Compound & Symmetry & Case & Method & Remark & Result & lab value \\
\hline
Ag4AlCu & #6 & - & LDA & - & DOS near E_F (about ±0.4 eV) 0.305 states/eV per atom & - \\
ordered Ga0.5Al0.5N & #156 & neutral Ga(Al) (site 2 of 3), 48-atom cell & HSE06@PBE & - & calculated largest energy gap near the Fermi level 3.807 eV; calculated occupied-unoccupied gap 3.807 eV & - \\
beta-Ga2O3 & C2/m & (100) surface, 18.2 Å film & PW91 & - & conduction band minimum below the vacuum level 5.19 eV & electron affinity = 4 eV (single crystal, (100) face, photoemission spectroscopy) \\
Se4SnTi & #10 & 2D sheet, 1 layer & PBE & doubtful: it includes the strain energy of another functional's geometry & cleaving energy 0.03 J m-2 & - \\
D023 Al3Zr & #139 & Hg(Al) (site 3 of 3), 4.17% Hg & WC & - & DOS near E_F (about ±0.4 eV) 0.274 states/eV per atom & - \\
O3PbS & - & 2D sheet & r2SCAN & doubtful & hole conductivity effective mass (directional harmonic mean) 5.351 m_e & - \\
K2HgO2 & I4/mmm & (100) surface, 3.9 Å film & PBEsol & - & calculated E_g (direct) 1.911 eV & - \\
Co7Ge6Ti4 & #229 & Cu(Co) (6-fold site), 1 in 14 & PBEsol & - & a-axis length 7.601 angstrom; mean dopant–neighbour distance over the 6 closest atoms 2.422 angstrom; relative variation of the volume per atom 1.246 % & - \\
ordered Ge0.1Si0.9 & #119 & neutral Ge(Si) (site 4 of 5), 50-atom cell & PBEsol & - & average outward displacement of the defect's nearest neighbors 0.039 angstrom; displacement d_max of the most displaced host atom 0.040 angstrom & - \\
ordered Ge0.5Si0.5S2 & #82 & Ga(Ge), 1 in 5 & MACE-MPA-0 (machine-learned potential) & - & ΔE_sub -0.28 eV & - \\
CdHg2Te3 & Imm2 & (010) surface, 20.7 Å film & PBE & - & conduction band minimum below the vacuum level 4.60 eV & - \\
TiMoTe4 & P-6m2 & Sb substituting for Te (next to 3 Mo), under +1.5% of biaxial strain in the (0001) plane, 25% Sb & rev-vdW-DF2 & - & DOS near E_F (about ±0.4 eV) 0.840 states/eV per atom & - \\
CoRuSi2(001) slab & #4 & 13.7 Å film & PBEsol & - & work function 4.60 eV & - \\
As3Ca12N4P & #6 & - & HSE06+D3(BJ) & doubtful: it includes the strain energy of another functional's geometry & ΔE_mix vs. Pnma Ca3NAs and Pnma Ca3NP 1.045 meV/atom & - \\
L12 Fe3Pt & #221 & Pb(Pt), 1 in 8 & PET-OMat-S (machine-learned potential) & - & ΔE_sub 2.24 eV & - \\
AlIn4N6Sc & #8 & - & MACE-MPA-0 (machine-learned potential) & - & average volume per atom 14.8 Å^3/atom & - \\